First-principles data

According to PBEsol, ZrTiN2 (space group #187) (remark: without LO-TO splitting) has a highest optical phonon frequency at Γ of 681 cm⁻¹. At the PET-OMat-S (machine-learned potential) level, LiBPbO4 (space group #82) (on the lattice of LiBGeO4) (remark: without LO-TO splitting) shows a highest optical phonon frequency at Γ of 980 cm⁻¹. At the PBEsol level, zinc silicon nitride (space group #156) (at 3 GPa) (remark: without LO-TO splitting) shows a highest optical phonon frequency at Γ of 1014 cm⁻¹. At the PBEsol level, HfNbC2 (space group #164) (remark: without LO-TO splitting) shows a highest optical phonon frequency at Γ of 639 cm⁻¹. At the PBEsol level, TiAgIr2 (space group #123) (remark: without LO-TO splitting) shows a highest optical phonon frequency at Γ of 226 cm⁻¹. At the SevenNet-l3i5 (machine-learned potential) level, Ca3BN3 (space group #123) (-2.4% biaxial strain in the (001) plane) (remark: without LO-TO splitting) shows a highest optical phonon frequency at Γ of 1735 cm⁻¹. At the PBEsol level, rock-salt scandium nitride (space group #225) (remark: without LO-TO splitting) shows a highest optical phonon frequency at Γ of 305 cm⁻¹. Measurements on ScN (Fm-3m) find a highest zone-centre phonon of 340.7 cm⁻¹ (film, spectroscopic ellipsometry). According to PBEsol, Mg2Si (space group Fm-3m) (-1.2% uniaxial strain along [111]) (remark: without LO-TO splitting) has a highest optical phonon frequency at Γ of 296 cm⁻¹. When unstrained Mg2Si (Fm-3m) is measured, the highest zone-centre phonon is 267 cm⁻¹ (at 300 K). According to PBEsol, wurtzite boron phosphide (space group #186) (remark: without LO-TO splitting) has a highest optical phonon frequency at Γ of 808 cm⁻¹. As measured, BP (zinc blende, F-43m) has a highest zone-centre phonon of 794 cm⁻¹ (300 K, Raman scattering). According to PBEsol, ZrNbN (space group #156) (remark: without LO-TO splitting) has a highest optical phonon frequency at Γ of 524 cm⁻¹. At the PBEsol level, Cd2ZnS3 (space group #119) (remark: without LO-TO splitting) shows a highest optical phonon frequency at Γ of 304 cm⁻¹. According to SevenNet-0 (machine-learned potential), CoCuAl3 (space group P3m1) (remark: without LO-TO splitting) has a highest optical phonon frequency at Γ of 320 cm⁻¹. At the PBEsol level, ScAu2In (space group #225) (remark: without LO-TO splitting) shows a highest optical phonon frequency at Γ of 184 cm⁻¹. According to PBEsol, B2AlP2As (space group #156) (remark: without LO-TO splitting) has a highest optical phonon frequency at Γ of 720 cm⁻¹. According to r2SCAN, TiTa3Al2C2 (space group #156) (remark: without LO-TO splitting) has a highest optical phonon frequency at Γ of 671 cm⁻¹. At the PBE+D3(BJ) level, CdAg (space group Pm-3m) (remark: without LO-TO splitting) shows a highest optical phonon frequency at Γ of 141 cm⁻¹.